When AlW2C (P6_3/mmc) ((10-10) in-plane biaxial strain of -2.25%) is calculated with mBEEF, the mean atomic volume is 13 Å^3/atom. We ran M11 on TiPtSn (F-43m) (on the lattice of TiPtGe) and found that its theoretical VBM–CBM gap is 6.0 eV. We ran r2SCAN meta-GGA on AlCu2 (P2_1/m) and found that its mean atomic volume is 12 Å^3/atom. When Ga3NP2 (C222) is calculated with HSE06 hybrid DFT, the theoretical VBM–CBM gap is 0.9 eV. We ran r2SCAN meta-GGA on Al3Ga5P8 (R3m) and found that its mass density is 3.451 g/cc, its average nearest-neighbor distance ⟨d_NN⟩ is 2.363 angstrom, its lattice constant a is 3.863 angstrom, its lattice parameter c is 75.67 angstrom and its P-site bond length averaged over the 4 nearest neighbours is 2.365 angstrom. When Ag2LaGeSi (I4mm) ((001) in-plane biaxial strain of +2.4%) is calculated with DFT-LDA, the theoretical VBM–CBM gap is 0.0 eV. When TaSe2H (R3m) is calculated with r2SCAN+D3(BJ), the mean atomic volume is 17 Å^3/atom. We ran r2SCAN+SOC on NiAlGe (F-43m) (at 12 GPa) and found that its mean atomic volume is 14 Å^3/atom. We ran GGA-PBEsol on HfNb2WO10 (P4mm) and found that its effective mass of electrons is 0.86 m0. We ran HSE06 hybrid DFT on IrAuSe2 (R-3m) and found that its mean atomic volume is 22 Å^3/atom. We ran r2SCAN+SOC on MoLiNa2F6 (Fm-3m) and found that its magnetization M is 0.3 μB/atom. When BaScCu2Ge2 (P-3m1) is calculated with OFR2, the average DOS within approximately ±0.2 eV of the Fermi level is 0.400 states/eV per atom. When Cu2ZnSiSe4 (copper zinc silicon selenide) (Pmn2_1) is calculated with PET-OMAD-S (machine-learned potential), the highest zone-center phonon frequency of the computed cell is 406.9 1/cm. When AlKRbF5 (Pmmm) is calculated with GGA-PBEsol, the static relative permittivity is 6. We ran r2SCAN meta-GGA on Hf2LaBaO6 (P4/mmm) and found that its mass density is 8.481 g/cc, its average nearest-neighbor distance ⟨d_NN⟩ is 2.232 angstrom, its lattice constant a is 4.152 angstrom, its lattice parameter c is 8.281 angstrom and its Hf-site bond length averaged over the 6 nearest neighbours is 2.076 angstrom. When Ca2BiIO6 (R3) is calculated with LAK, the hole conductivity effective mass (directional harmonic mean) is 0.425 m0. We ran r2SCAN-L on K2Te (Fm-3m) (+4.5% uniaxial strain along [001]) and found that its elastic strain energy is 5.522 meV per atom and its uniaxial stress σ (positive in tension) is 0.896 GPa. When AsNS2F6 (C2/m) is calculated with PET-OMat-S+D3(BJ) (machine-learned potential), the mean atomic volume is 16 Å^3/atom. We ran PBEsol+D3(BJ) on SiSe2 (silicon diselenide) (I-42d) and found that its theoretical VBM–CBM gap is 1.8 eV. When SiSe2 (phase not stated) is measured, the band gap is 2.4 eV. When AlKF2Cl2 (P4/mmm) is calculated with GGA-PBEsol, the elastic stiffness constant C13 is 26.47 GPa, the elastic stiffness constant C33 is 88.70 GPa, the elastic stiffness constant C44 is 26.59 GPa, the Poisson's ratio ν_H in the Hill approximation is 0.243, the longitudinal wave velocity of the polycrystalline aggregate is 6.187 km s⁻¹ and the polycrystalline transverse sound velocity is 3.606 km s⁻¹. When Pd2Rb3KH4 (Amm2) (uniaxially strained by -0.8% along [010]) is calculated with GGA-PBEsol, the mean atomic volume is 22 Å^3/atom. When ZnNbTi2 (I4/mmm) is calculated with PET-OMat-S (machine-learned potential), the mean atomic volume is 17 Å^3/atom. When SrAg2PbCl6 (R-3) is calculated with GGA-PBEsol (remark: without LO-TO splitting), the highest Γ-point phonon frequency is 227 1/cm. We ran SevenNet-0 (machine-learned potential) on CsLu2F7 (Cmmm) and found that its bulk modulus B_0 is 70 GPa. When PbAlMn2 (I4mm) (same cell size and shape as Mn2AlGe) is calculated with r2SCAN meta-GGA, the average nearest-neighbor distance ⟨d_NN⟩ is 2.388 angstrom and the Pb-site bond length averaged over the 10 nearest neighbours is 2.742 angstrom. When BiIn3Te4 (I4/mmm) is calculated with PET-OMat-S (machine-learned potential), the elastic stiffness constant C44 is 9.67 GPa, the Poisson's ratio ν_H in the Hill approximation is 0.318, the longitudinal wave velocity of the polycrystalline aggregate is 2.768 km s⁻¹, the polycrystalline transverse sound velocity is 1.431 km s⁻¹ and the Debye temperature from elastic constants is 149.0 K. We ran PET-OMAD-S (machine-learned potential) on half-Heusler RhTiSb and found that its longitudinal wave velocity of the polycrystalline aggregate is 5.019 km s⁻¹, its polycrystalline transverse sound velocity is 2.524 km s⁻¹ and its Debye temperature from elastic constants is 318.1 K. We ran HSE06+D3(BJ) on GaS (gallium(II) sulfide) (R-3m) and found that its theoretical VBM–CBM gap is 2.2 eV. In experiments on GaS (3-layer polytype, R-3m), the band gap is 2.55 eV (film, room-temperature photoluminescence). When Ti2HfSiC4 (P3m1) is calculated with r2SCAN+D3(BJ)-ATM (remark: doubtful), the mean electronic dielectric constant ε_∞ is 14.27 and the direction-averaged n(0) is 3.778. We ran DFT-LDA on L12 Fe3Ge ((001) in-plane biaxial strain of -0.8%) and found that its average DOS within approximately ±0.2 eV of the Fermi level is 0.938 states/eV per atom, its average band velocity magnitude at E_F is 2.096 10⁵ m/s, its spin polarization near the Fermi level is -67.50 % and its maximum spin magnetic moment on a single atom is 2.128 μB. Experimentally, unstrained Fe3Ge (Pm-3m) has an ordered moment of 2.2 μB (for Fe, magnetization and Mossbauer spectroscopy). When BiNbO4 (bismuth niobate) (Cmc2_1) (uniaxially strained by +1.5% along [010]) is calculated with GGA-PBEsol (remark: without LO-TO splitting), the highest Γ-point phonon frequency is 862 1/cm. Experimentally, unstrained BiNbO4 (Pnna) has a highest zone-centre phonon of 894 cm⁻¹ (powder, Raman scattering at room temperature). When Mg3Cd2Se5 (I-4m2) is calculated with M05, the theoretical VBM–CBM gap is 3.7 eV.